## tetragonal ordered Mg₀.₅Hg₀.₅Se (I-42d, No. 122), +2% strain along [001], no Poisson relaxation
HSE06 results
min. optical phonon freq. at Γ (imag. as negative): 33.60 cm^-1

## rhombohedral ordered In₀.₂Ga₀.₈P₀.₂As₀.₈ (R3m, No. 160)
PET-OMAD-S+D3(BJ) (machine-learned potential) results
min. optical phonon freq. at Γ (imag. as negative): 33.51 cm^-1

## rhombohedral ordered SnSi₁.₅Ge₀.₅C₂ (R3m, No. 160), pressurized to 6 GPa
r2SCAN results
length of lattice vector a: 3.370 angstrom
lattice constant c: 42.53 angstrom
calculated density: 5.268 g cm⁻³
average distance from each atom to its closest neighbor: 1.987 angstrom
minimum distance from Sn to its nearest neighbors: 2.105 angstrom
longest Sn bond length in the first coordination shell: 2.196 angstrom

## rhombohedral ordered CdS₀.₂Se₀.₄Te₀.₄ (R3m, No. 160)
LDA results
average DOS within approximately ±0.2 eV of the Fermi level: 0.248 states/eV per atom

## Sc2PbZrO6 (R3)
SevenNet-0 (machine-learned potential) results
E_form: -2.98 eV atom⁻¹

## TiVPd2Si4 (P4/mmm)
LDA results
atomic volume: 13.2 Å3/atom

## Ba2CrNbSO5 (I4mm)
LAK results
remark: not the ground state
highest spin moment of any atom: 2.838 μ_B

## trigonal HfTa₃Nb₂C₃ (P3m1, No. 156)
PBEsol results
E_form: -0.62 eV atom⁻¹

## In2AlAsSb2 (P3m1), -1% biaxial strain in the (0001) plane
r2SCAN results
calculated bandgap energy: 0.00 eV

## rhombohedral ordered AlTe₀.₅Se₀.₂₅S₀.₂₅ (R3m, No. 160)
rVV10 results
bulk modulus K: 30 GPa

## rhombohedral LaAuCu₂ (R3m, No. 160)
revTPSS results
remark: doubtful: it includes the strain energy of another functional's geometry
E_form: -0.26 eV atom⁻¹

## orthorhombic Al₃As₂Sb (Imm2, No. 44)
PBEsol results
remark: without LO-TO splitting
top zone-centre optical mode: 350 cm^-1

## Cs2MnCl5Br (I4mm)
r2SCAN results
highest spin moment of any atom: 3.045 μ_B

## SrCaO2 (I41/amd)
r2SCAN results
electron effective mass: 0.54 m₀

## Fe2NiSn (F-43m)
PBEsol results
magnetization M: 1.26 μB per atom

## tetragonal ScAuAg (P4/mmm, No. 123)
r²SCAN+SOC results
average DOS within approximately ±0.4 eV of the Fermi level: 0.344 states/eV per atom

## hexagonal Y₃Au₂CuAl₃ (P-62m, No. 189)
LDA results
remark: doubtful: it includes the strain energy of another functional's geometry
E_form: -0.74 eV atom⁻¹

## rhombohedral LaSeAt (R-3m, No. 166)
rVV10 results
calculated bandgap energy: 2.03 eV

## trigonal Zr₂SnS₅Se (P3m1, No. 156)
HSE06+D3(BJ) results
remark: without LO-TO splitting
top zone-centre optical mode: 372 cm^-1

## Ca2InGaN2 (P4mm)
PBEsol results
E_form: -0.71 eV atom⁻¹

## tetragonal RbLi₂CuSe₂ (I4mm, No. 107)
r2SCAN results
electron effective mass: 0.38 m₀

## trigonal Pd₉Mg₂Cd (P-3m1, No. 164)
r2SCAN results
calculated bandgap energy: 0.00 eV

## rhombohedral W₃N₂ (R-3m, No. 166)
r²SCAN+SOC results
E_form: 0.07 eV atom⁻¹

## rhombohedral V₂CO (R3m, No. 160)
PET-OMAD-S (machine-learned potential) results
bulk modulus K: 256 GPa

## Ta2VMo3 (P4/mmm)
LDA results
remark: doubtful: it includes the strain energy of another functional's geometry
E_form: -0.13 eV atom⁻¹

## tetragonal CaPt₃B (P4mm, No. 99)
PBEsol results
atomic volume: 15.4 Å3/atom

## tetragonal FeCo₄Al₃ (P4/mmm, No. 123)
PBEsol+DMFT results
max. long-lived d moment (PM state): 2.518 μ_B
maximum equal-time d-shell moment: 2.746 μ_B

## rock-salt mercury(II) oxide (Fm-3m, No. 225)
rMS-RPBEl results
atomic volume: 14.9 Å3/atom
experimental value: HgO (Imm2): volume 16.13 Å³/atom (diffraction)

## rhombohedral In₄Al₄NAs₇ (R3m, No. 160), pressurized to 2 GPa
MACE-MPA-0+D3(BJ) (machine-learned potential) results
min. optical phonon freq. at Γ (imag. as negative): 22.53 cm^-1

## MgCdPt2In2 (P-4m2), -2% biaxial strain in the (001) plane
PET-OMAD-S (machine-learned potential) results
strain energy per atom: 4.916 meV per atom
⟨σ∥⟩ (tension positive): -1.857 GPa

## fcc iridium (Fm-3m, No. 225), +1.6% axial strain in the [110] direction
r²SCAN+rVV10 results
atomic volume: 14.3 Å3/atom
experimental value: unstrained Ir (Fm-3m): volume 14.15 Å³/atom (diffraction)

## monoclinic SbS₂ (C2/m, No. 12), under biaxial strain of -1% in the (001) plane
HSE06+D3(BJ) results
calculated bandgap energy: 1.00 eV